Calculated properties

PbSc$_2$ZrO$_6$ [No. 121] by PBEsol → volume per atom 12.4 Å^3/atom
α-calcium hydride by PET-OMat-S+D3(BJ) (machine-learned potential) → volume per atom 11.3 Å^3/atom [lab value: volume = 11.98 Å³/atom (diffraction)]
AuAl [No. 221] by EAM (force field) → volume per atom 17.6 Å^3/atom
sodium lanthanum tungstate [No. 82], +3% uniaxial strain along [001] by PET-OMat-S (machine-learned potential) → volume per atom 14.6 Å^3/atom
CdI2-type cobalt dioxide by rev-vdW-DF2 → volume per atom 9.5 Å^3/atom [lab value: CoO2 (Cm): volume = 10.12 Å³/atom (diffraction)]
ordered In$_{0.5}$GaAl$_{0.5}$O$_3$ [No. 146] by LDA → volume per atom 9.8 Å^3/atom
PdNi$_3$Ge$_2$Si$_2$ [No. 6] by PET-OMat-S (machine-learned potential) → volume per atom 13.7 Å^3/atom
VCo2Si [Fm-3m] by PET-OMat-S (machine-learned potential) → volume per atom 11.4 Å^3/atom
magnesium peroxide [No. 166] by PBE → volume per atom 10.3 Å^3/atom
RuCo3PtSi10 [Cm], at 12 GPa by r2SCAN → volume per atom 12.7 Å^3/atom
Na$_2$BaMgPNO$_8$ [No. 143], +2.4% uniaxial strain along [11-20] by PBE → volume per atom 12.4 Å^3/atom
sodium hydrogen selenate [No. 14] by r2SCAN → volume per atom 12.8 Å^3/atom [lab value: volume = 13.01 Å³/atom (diffraction)]
ordered PtSn$_{0.5}$Si$_{0.5}$ [No. 26] by PBE → volume per atom 18.1 Å^3/atom
In$_2$Ga$_3$AlSb$_6$ [No. 156] by PBEsol → volume per atom 30.7 Å^3/atom
ZrSiS [P4/nmm], at 6 GPa by PBEsol → volume per atom 15.9 Å^3/atom [lab value: ZrSiS (P4/nmm) at ambient pressure: volume = 16.95 Å³/atom (diffraction)]
TiPdS$_4$ [No. 10] by rVV10 → volume per atom 19.4 Å^3/atom